Computed values

We ran HSE on V_P× (site 2 of 4) in B7P4AsSb2 (Cm) (28-atom supercell) (remark: doubtful: the cell, or its vacuum, may be too small for this result) and found that its theoretical widest DOS gap near the Fermi level EF is 0.400 eV.
We ran HSE06+D3(BJ) on V_Sc× (site 2 of 2) in Sc2GeSe4 (R3m) (28-atom supercell) and found that its theoretical widest DOS gap near the Fermi level EF is 0.448 eV and its theoretical energy gap between occupied and unoccupied states is 0.000 eV.
We ran BLYP+D3(BJ) on a neutral Cd vacancy (site 2 of 3) in Cd3Hg2Te5 (Cm) (30-atom cell) and found that its theoretical widest DOS gap near the Fermi level EF is 0.331 eV and its theoretical energy gap between occupied and unoccupied states is 0.000 eV.
When V_O× (next to 2 Pd) in Ra2PdO3 (Immm) (30-atom supercell) is calculated with HSE (remark: doubtful), the theoretical widest DOS gap near the Fermi level EF is 0.918 eV.
We ran r²SCAN on S_N (next to 1 As) in Mg2AsN3 (Cmc2_1) (sublattice concentration 1/24) (remark: doubtful: the cell isn't fully relaxed) and found that its theoretical widest DOS gap near the Fermi level EF is 2.369 eV and its theoretical energy gap between occupied and unoccupied states is 0.308 eV.
In the lab, ZnS (P63mc) shows a band gap of 3.83 eV (8H). We ran DFT-LDA on 8H-zinc(II) sulfide and found that its theoretical widest DOS gap near the Fermi level EF is 1.908 eV and its theoretical energy gap between occupied and unoccupied states is 1.908 eV.
When Rb3NaRu2O8 (P-3m1) is calculated with SCAN+rVV10, the theoretical widest DOS gap near the Fermi level EF is 1.118 eV and the theoretical energy gap between occupied and unoccupied states is 1.118 eV.
Experiment gives CaF2 (Fm-3m) a band gap of 12.0 eV. We ran B3LYP on fluorite calcium fluoride and found that its theoretical widest DOS gap near the Fermi level EF is 9.695 eV and its theoretical energy gap between occupied and unoccupied states is 9.695 eV.
Measurements on As2S5 (amorphous) find an optical gap of 2.2 eV (optical absorption edge). We ran PBEsol+D3(BJ)+SOC on arsenic(V) sulfide (As2S5) (Fdd2) and found that its theoretical widest DOS gap near the Fermi level EF is 2.050 eV and its theoretical energy gap between occupied and unoccupied states is 2.050 eV.
When O_i× in K3CoN6O12 (Fm-3) (44-atom supercell) is calculated with HSE, the theoretical widest DOS gap near the Fermi level EF is 4.236 eV and the theoretical energy gap between occupied and unoccupied states is 4.236 eV.
We ran HSEsol on ordered InSe0.75S0.25 (P3m1) and found that its theoretical widest DOS gap near the Fermi level EF is 1.008 eV and its theoretical energy gap between occupied and unoccupied states is 1.008 eV.
When Te_i× in Cd4Hg2Se3Te3 (P3m1) (36-atom supercell) is calculated with HSE, the theoretical widest DOS gap near the Fermi level EF is 0.735 eV and the theoretical energy gap between occupied and unoccupied states is 0.735 eV.